body-centered tetragonal ZnO, (110) face, 17.6 Å film by r2SCAN+D3(BJ) => E$_{vac}$ − E$_{CBM}$ 4.72 eV; vs measured: ZnO (wurtzite, P63mc): electron affinity = 4.57 eV (298 K)
orthorhombic ZrHfO$_{4}$ (Pmmn, no. 59), (010) face, 7.2 Å film by PBE => valence band maximum below the vacuum level 5.98 eV
rock-salt AgCl (Fm-3m), neutral Li interstitial, 32-atom cell by PBEsol => maximum atomic displacement in the host lattice 0.835 angstrom
Li2Al2Se3S (Pm) by HSE06 => calculated E$_{g}$ 1.98 eV
CuY, (110)-cut slab, about 7 Å thick, with Zr for the outermost Y by PBE => work function 3.75 eV
triclinic Fe$_{2}$SrP$_{4}$O$_{14}$ (P$\bar{1}$, no. 2), Mn replacing Fe (site 2 of 2), 1 in 4 by HSEsol (remark: not the ground state) => calculated widest DOS gap near the Fermi level E$_{F}$ 3.423 eV, calculated E$_{LUMO}$ − E$_{HOMO}$ 3.423 eV, net spin magnetisation per cell 19 μB, largest local magnetic moment (spin contribution) 4.070 μB
Sn$_{2}$Hf, (0001)-cut slab, about 13 Å thick, with Sb for the outermost Sn by vdW-DF-C09 => work function 4.16 eV
Cd2MgS3 (P3m1), (11-20) surface, 8.2 Å film by TPSS => valence band maximum below the vacuum level 6.19 eV
cubic Ti$_{4}$CN$_{3}$ (Pm$\bar{3}$m, no. 221) by PW91 => density of states within about 0.4 eV of the Fermi energy 0.361 states/eV per atom
orthorhombic SnGe$_{2}$C$_{3}$ (Imm2, no. 44), (010) face, 5.0 Å film, hydrogen-capped by PBE (remark: doubtful: it includes the strain energy of another functional's geometry) => surface formation energy with respect to the bulk and H$_{2}$ molecules -0.333 J m⁻²
rhombohedral GeSe (R3m, no. 160), free-standing 2D crystal, 3 layers by LDA (remark: doubtful) => work function 4.00 eV; vs measured: GeSe (Pnma): work function = 5.27 eV (photoemission)
monoclinic AlGaO$_{3}$ (Cm, no. 8), Pb replacing Al (4-fold site), 16.7% Pb by PBEsol => unit cell dimension a 12.22 angstrom, b 3.043 angstrom, lattice constant c 5.840 angstrom, average of the 4 shortest interatomic distances from the doping site 2.148 angstrom, ΔV/V (per-atom volumes) 5.307 %
monoclinic Al$_{2}$In$_{3}$P$_{3}$As$_{2}$ (Cm, no. 8), (010) face, 8.2 Å film by PET-OMat-S (machine-learned potential) => E$_{surf}$ 0.59 J m⁻²
orthorhombic ZrHfN$_{2}$ (Pmma, no. 51) by PBE => bulk modulus K 255 GPa
bcc Fe, (001) face, 14.2 Å film by PBE => density of states within about 0.2 eV of the Fermi energy 1.147 states/eV per atom, degree of spin polarisation around E$_{F}$ 1.69 %, largest local magnetic moment (spin contribution) 2.940 μB
Cs2HgO2 (I4/mmm) by PBE => calculated smallest valence-to-conduction band gap at the same k-point 2.244 eV
Si2CGe (R3m), Al substituting for Si (3-fold site), under +0.5% of biaxial strain in the (0001) plane (on the ordered crystal's own axes), 12.5% Al by BLYP => density of states within about 0.4 eV of the Fermi energy 0.126 states/eV per atom
Mo$_{3}$SeS$_{5}$, Br replacing S (site 1 of 3) in a sheet, 5% Br by PBEsol => thickness between the outermost atoms 3.420 angstrom, average of the 3 shortest interatomic distances from the doping site 2.619 angstrom, areal strain based on area per atom 0.445 %
rhombohedral GaInNAs (R3m, no. 160), (11$\bar{2}$0) face, 7.6 Å film by r2SCAN => E$_{surf}$ 0.68 J m⁻²
orthorhombic Ga$_{3}$P$_{2}$As (Cmc2$_{1}$, no. 36) by PBEsol => unit cell dimension a 3.885 angstrom, b 20.17 angstrom, lattice constant c 6.397 angstrom
orthorhombic NbTaB$_{2}$ (Amm2, no. 38), (010) face, 6.5 Å film by PBEsol => density of states within about 0.2 eV of the Fermi energy 0.663 states/eV per atom
trigonal PtSnS$_{4}$ (P3m1, no. 156), Bi replacing Sn (site 1 of 2), 1 in 6 by PBE+D3(BJ) => ΔE$_{sub}$ 1.32 eV
rhombohedral GeSb$_{2}$Te$_{4}$ (R3m, no. 160) by rev-vdW-DF2 => cell volume per atom 31.2 Å^3/atom
orthorhombic MoTiSi$_{2}$ (Pmn2$_{1}$, no. 31), (100) face, 4.0 Å film by PBE => average nearest-neighbour interatomic distance 2.513 angstrom, geometric slab thickness excluding atomic radii 2.302 angstrom, minimum atomic pair distance r$_{min}$ 2.506 angstrom
hexagonal MoZrS$_{4}$ (P$\bar{6}$m2, no. 187), Nb replacing Mo, 25% Nb by r2SCAN => density of states within about 0.4 eV of the Fermi energy 0.258 states/eV per atom
ScBi2AlO6 (R3) by MACE-MPA-0 (machine-learned potential) => ΔE$_{f}$ -2.24 eV per atom
orthorhombic MoWSe$_{2}$Te$_{2}$ (Pmn2$_{1}$, no. 31) by PET-MAD-S 1.6+D3(BJ) (machine-learned potential) => min. optical phonon freq. at Γ (imag. as negative) 17.18 cm-1
orthorhombic LiP$_{5}$ (Pna2$_{1}$, no. 33) by PBE => ΔE$_{f}$ -0.22 eV per atom
rhombohedral CdSiSeTe$_{2}$ (R3m, no. 160), free-standing 2D crystal, 1 layer by rev-vdW-DF2 => average nearest-neighbour interatomic distance 2.780 angstrom, thickness between the outermost atoms 6.872 angstrom, unit cell dimension a 3.829 angstrom
orthorhombic TaTiO$_{4}$ (Cmmm, no. 65), Bi replacing Ta, under -1% of biaxial strain in the (100) plane ({110} on the underlying tetragonal axes), 1 in 4 by PBEsol => largest local magnetic moment (spin contribution) 0.125 μB
hexagonal Sn$_{2}$Au$_{3}$Ag$_{3}$ (P$\bar{6}$m2, no. 187), In replacing Sn (site 2 of 2), 1 in 6 by LDA (remark: doubtful) => density of states within about 0.4 eV of the Fermi energy 0.272 states/eV per atom
monoclinic Zn$_{2}$CdMgO$_{4}$ (Pm, no. 6), neutral Mg-site vacancy, 32-atom cell by PBEsol => average outward movement of the atoms coordinating the defect site 0.418 angstrom, maximum atomic displacement in the host lattice 0.838 angstrom